Simulation summary

Compound  Space group  Case  Method  Remark  Result  measured
Mg3BeSTe3  R3m  -  TM  -  ΔHf -0.80 eV atom⁻¹  -
gamma-H2CdO2  -  +3% (001) biaxial strain  SevenNet-l3i5 (machine-learned potential)  -  volume per atom 10.7 Å³ per atom  unstrained H2CdO2 (Cm): volume = 9.85 Å³/atom (diffraction)
Sc2O2Se  P-3m1  -  vdW-DF3-opt2  -  wavenumber of the lowest-lying optical phonon at the Brillouin zone centre (negative if imaginary) 149.5 cm-1  -
Sn4CO  #10  -  PBEsol  -  D_calc 7.255 g/cm³; mean nearest-neighbour distance 2.381 Å; lattice parameter a 5.648 Å; b-axis length 3.337 Å; unit-cell edge length c 6.119 Å; lattice parameter β (conventional cell) 93.75 degrees  -
BSiPN4  #146  +1.5% (10-10) biaxial strain  r2SCAN  -  unit-cell edge length c 13.76 Å; D_calc 2.491 g/cm³; mean nearest-neighbour distance 1.503 Å; d_min(B–first shell) 1.448 Å; largest B–ligand distance in the first coordination shell 1.461 Å; out-of-plane strain normal to (10-10) -0.688 %  -
YClBr2  #12  +2.25% (001) biaxial strain  PET-MAD-S 1.6+D3(BJ) (machine-learned potential)  -  wavenumber of the lowest-lying optical phonon at the Brillouin zone centre (negative if imaginary) 39.48 cm-1  -
MoN2F4  P-1  -0.8% uniaxial strain along [100]  HISS  -  largest single-site spin moment (m_max) 1.237 μ_B  -
Sr2OI2  #72  -1% (100) biaxial strain  r2SCAN+D4  -  wavenumber of the lowest-lying optical phonon at the Brillouin zone centre (negative if imaginary) 45.09 cm-1; mean clamped-ion dielectric constant 3.687; direction-averaged n(0) 1.920  -
Cd5SSe3Te  #160  P = 2 GPa  PBEsol  -  wavenumber of the lowest-lying optical phonon at the Brillouin zone centre (negative if imaginary) 18.90 cm-1  -
Sc2SbTe  #166  -  LDA  -  ΔHf -1.20 eV atom⁻¹  -
alpha-PbO2  #60  -0.5% uniaxial deformation along [100]  PBEsol  -  volume per atom 13.7 Å³ per atom  unstrained PbO2 (Pbcn): volume = 13.49 Å³/atom (diffraction)
CdMg3O4  #187  -  CAM-B3LYP  -  calculated bandgap energy 6.25 eV  -
V3NbC4  #221  -  r2SCAN  -  wavenumber of the lowest-lying optical phonon at the Brillouin zone centre (negative if imaginary) 211.3 cm-1  -
Mn2TiCrTa2  #12  -  PBEsol  -  volume per atom 13.8 Å³ per atom  -
Ba2SrInC  P4/mmm  -  MS-PBEl  -  volume per atom 35.5 Å³ per atom  -
AlGe2Sb  I-42d  -  MS1  -  volume per atom 26.5 Å³ per atom  -
Rh2Ti2AsP  #115  -  r2SCAN  -  lattice parameter a 4.092 Å; unit-cell edge length c 5.797 Å; D_calc 6.970 g/cm³; mean nearest-neighbour distance 2.499 Å  -
Ga2Tl2Se3Te  #160  -  SevenNet-l3i5+D3(BJ) (machine-learned potential)  -  volume per atom 30.7 Å³ per atom  -
cubic SnRuMn2  #216  -0.5% (111) biaxial strain  BEEF-vdW  -  volume per atom 15.7 Å³ per atom  -
Ag2SrS2  #141  +2% uniaxial deformation along [110]  PBEsol  without LO-TO splitting  highest Γ-point phonon frequency 350 cm-1  -
CoB  Cmcm  -  PBEsol  -  bulk modulus 323 GPa  -
AlGa3N2As2  #156  -  optB88-vdW  -  ΔHf -0.28 eV atom⁻¹  -
Ga2MgGeN4  #82  -  HLE17  doubtful  hole conductivity effective mass (directional harmonic mean) 0.588 mₑ  -
MgCd4S3Te2  #160  -  r2SCAN  -  D_calc 4.807 g/cm³; mean nearest-neighbour distance 2.596 Å; lattice parameter a 4.314 Å; unit-cell edge length c 53.07 Å; average nearest-neighbor distance at the 4-coordinate Mg site 2.537 Å  -
Pt2Ta  #63  -  r2SCAN  -  volume per atom 16.1 Å³ per atom  volume = 15.90 Å³/atom (diffraction)
SnGaAu  #216  -  PBEsol  without LO-TO splitting  highest Γ-point phonon frequency 134 cm-1  -
GaRu2Cr  #225  -  PBEsol  -  volume per atom 13.0 Å³ per atom  -
ZnCo4Cr3  #166  -  MACE-MPA-0 (machine-learned potential)  without LO-TO splitting  highest Γ-point phonon frequency 230 cm-1  -
Ba2ZrTiSe6  Fm-3m  -  PBEsol  -  G_Hill 29.69 GPa; VRH Young's modulus 77.52 GPa; elastic stiffness c11 116.9 GPa; elastic stiffness c12 41.18 GPa; elastic stiffness c44 25.22 GPa; νH 0.305  -
Rb3CsSe2  #115  -  r2SCAN  -  hole conductivity effective mass (directional harmonic mean) 2.278 mₑ  -
Ag4Sc3Y  #123  -  SevenNet-0 (machine-learned potential)  -  ΔHf -0.32 eV atom⁻¹  -
B2NP  Pmc21  +2.4% biaxial strain in the (001) plane  PBEsol  -  strain energy per atom 18.03 meV per atom; average in-plane stress (σxx + σyy)/2 (tensile > 0) 13.58 GPa  -